DFT results

Ti6O (space group P-31m, No. 162), +1% uniaxial strain along [0001] by PBEsol → cell volume per atom 15 Å³ per atom [experiment: unstrained Ti6O (P-31m): volume 15.43 Å³/atom (diffraction)]
β-cobalt aluminide by EAM (force field) → cell volume per atom 13 Å³ per atom
Y6IrTeSe (space group P-62c, No. 190) by r²SCAN → cell volume per atom 26 Å³ per atom
Hf4RhCu (space group Cmmm) by PET-MAD-S 1.6 (machine-learned potential) → cell volume per atom 19 Å³ per atom
Sc4MgZnGa2 (space group P4/mmm, No. 123) by r²SCAN → cell volume per atom 19 Å³ per atom
HfZrAg8 (space group C2/m), +3.6% uniaxial strain along [100] by r²SCAN → cell volume per atom 18 Å³ per atom
Mg2Zn5S7 (space group R3m) by PET-OMAD-S (machine-learned potential) → cell volume per atom 20 Å³ per atom
Mn5PdCo6 (space group Cmmm) by MACE-MPA-0 (machine-learned potential) → cell volume per atom 12 Å³ per atom
cesium uranate (Cs2UO4) (space group I4/mmm, No. 139), +2.25% biaxial strain in the (001) plane by r²SCAN+D3(BJ) → cell volume per atom 21 Å³ per atom
IrNi6Au (space group P4/mmm, No. 123) by PBEsol → cell volume per atom 12 Å³ per atom
SrSiF (space group R-3m, No. 166) by r²SCAN → cell volume per atom 20 Å³ per atom
silver dicyanamide (AgC2N3) (space group Pnma, No. 62), -1.2% biaxial strain in the (100) plane by r²SCAN → cell volume per atom 14 Å³ per atom [experiment: unstrained AgC2N3 (Pnma): volume 14.53 Å³/atom (diffraction)]
Au2ZnSiS2Te2 (space group C2) by r²SCAN → cell volume per atom 25 Å³ per atom
MgCdCl2 (space group P63/mmc) by rVV10 → cell volume per atom 28 Å³ per atom
MnGaAl (space group P42/mmc, No. 131) by BEEF-vdW → cell volume per atom 16 Å³ per atom
Hf2Nb2B3 (space group C2/m, No. 12), +2% biaxial strain in the (001) plane by PET-OMAD-S (machine-learned potential) → cell volume per atom 15 Å³ per atom